Within DFT-r2SCAN, Pd₃Te₂ in R32 is found to have a plasma frequency of 3.69 eV, a rms Fermi velocity of 5.78 ×10⁵ m/s, a resistivity times mean free path of 22.4 ×10⁻¹⁶ Ω m², a lowest plasma frequency of 3.63 eV, a highest plasma frequency of 3.80 eV and a resistivity times mean free path along best axis of 21.8 ×10⁻¹⁶ Ω m². Ba₃BiI₃ in Pm-3m was studied in r²SCAN+rVV10, where its electrons per atom (filled shells, Ba 5p) equals 6.0, its band centre from the valence band top (filled shells, Ba 5p) equals -14.00 eV, its electrons per atom (filled shells, Bi 6s) equals 1.8, its band centre from the valence band top (filled shells, Bi 6s) equals -9.40 eV, its electrons per atom (filled shells, Bi 6p) equals 5.0 and its band centre from the valence band top (filled shells, Bi 6p) equals -0.89 eV. The Mössbauer signal from 119Sn nuclei in Sr₂Cu₃AgSn₄ in P-4m2 was studied in DFT-r2SCAN, where its mean isomer shift against CaSnO3 or SnO2 equals 1.97 mm/s. HfVTe₄ in P2/m was studied in r²SCAN+rVV10, where its mean Bader basin volume (Hf) equals 14.6 Å³, its mean Bader basin volume (V) equals 11.9 Å³ and its mean Bader basin volume (Te) equals 35.6 Å³. Within DFT-r2SCAN, Pr₂ZrSe₅ in Pnma is found to have an electron effective mass of 0.66 electron masses. Within DFT-r2SCAN, Rb₂PbUO₆ in Fm-3m is found to have a distance to the next valence band of 0.00 eV. Within DFT-HSE06, CoSn₃(PO₄)₄ in Pm is found to have a calculated least direct gap of 2.25 eV and a calculated band gap with spin-orbit coupling of 2.09 eV. Within DFT-r2SCAN, SrLa2PtO5 in P4/mbm is found to have an electrons per atom (filled shells, O 2p) of 4.9 and a band centre from the valence band top (filled shells, O 2p) of -3.10 eV. Cs₃IF₂ in Immm was studied in r²SCAN+SOC, where its r2SCAN gap with the coupling equals 4.55 eV. Ba2Re6S11 in R-3c was studied in DFT-r2SCAN, where its volume equals 21 Å³ per atom. In the lab, Ba2Re6S11 (R-3c) shows a volume of 20.44 Å³/atom (diffraction). BaCrSeO6 in C2 was studied in DFT-r2SCAN, where its Curie Weiss temperature equals -44 K. CdSb₂F₁₂ in P-1 was studied in r²SCAN+SOC, where its valence spin splitting equals 0.00 meV, its valence spin splitting coefficient α equals 0.00 eV Å, its conduction spin splitting equals 0.00 meV and its conduction spin splitting coefficient α equals 0.00 eV Å. Within r²SCAN+U, Ba3Ti2NbO9 in P-3m1 is found to have a log moment slope with log volume of 5.96 and a hydrostatic bulk modulus of 172 GPa. Ag2CdSiS4 in I-42m was studied in DFT-HSE06, where its calculated least direct gap equals 2.25 eV and its calculated band gap with spin-orbit coupling equals 2.09 eV. Measurements on Ag2CdSiS4 (Pmn21) find a band gap of 2.56 eV (powder, diffuse reflectance). SrCu₂Bi₂ in P2₁/m was studied in r²SCAN+rVV10, where its field gradient Vzz (Sr) equals 1.14 ×10²¹ V/m², its field gradient's asymmetry (Sr) equals 0.24, its quadrupole coupling size (Sr) equals 8.41 MHz and its highest NQR line (Sr) equals 1.40 MHz. Within r²SCAN+rVV10 shifted to the HSE06 gap, C₅H₉Br₃O₂ in P2₁/m is found to have an onset of direct absorption at 1 per μm of 4.41 eV, a calculated onset above band gap of 0.43 eV, an onset of direct absorption at 10 per μm of 5.83 eV, a direct absorption at 589 nm of 0.00 per μm and an efficiency of an ideal solar cell 0.5 μm thick by direct absorption of 0.0 %. Within DFT-r2SCAN, Eu6TeO12 in R-3 is found to have an effective density of valence states at 300 K of 3.7e+20 per cm³, a distance to the next valence band of its spin of 0.00 eV and a distance to the valence top of the other spin of 1.25 eV. BiICl₄ in C2/c was studied in r²SCAN+rVV10, where its electrons per atom (filled shells, Bi 6s) equals 2.0, its band centre from the valence band top (filled shells, Bi 6s) equals -9.52 eV, its electrons per atom (filled shells, Bi 6p) equals 1.8, its electrons per atom (filled shells, I 5p) equals 4.7, its band centre from the valence band top (filled shells, I 5p) equals -1.61 eV and its electrons per atom (filled shells, Cl 3p) equals 5.4. Rb2TlCrBr6 in P21/c was studied in r²SCAN+U+rVV10, where its electron effective mass equals 11.00 electron masses. Mn₃V₂Si₃O₁₂ in P-1 was studied in r²SCAN+U, where its bulk over shear modulus equals 2.57, its longitudinal sound speed equals 7.53 km/s, its transverse sound speed equals 3.81 km/s, its mean sound speed equals 4.27 km/s, its Debye temperature equals 583 K and its minimum lattice thermal conductivity equals 1.8 W/(m K). YAgZn4 in F-43m was studied in DFT-r2SCAN, where its absorption of a small sphere in water (400 to 700 nm) equals 16 μm²/μm³ and its absorption of a small sphere in water (700 to 1350 nm) equals 4.2 μm²/μm³. Na₄PbS₄ in P-42₁c was studied in r²SCAN shifted to the HSE06 gap, where its refractive index at long wavelengths equals 2.16, its electronic permittivity equals 4.67, its refractive index at 589 nm equals 2.38, its birefringence at long wavelengths equals 0.009, its birefringence at 589 nm equals 0.060 and its onset of direct absorption at 1 per μm equals 2.47 eV. Within DFT-r2SCAN, Cr₄InGeN₂ in P-6m2 is found to have a permittivity at 633 nm (ε1) of 4.8 and a permittivity at 633 nm (ε2) of 21. YFe₂Br₈ in Cm was studied in r²SCAN+U+rVV10, where its volume equals 32 Å³ per atom.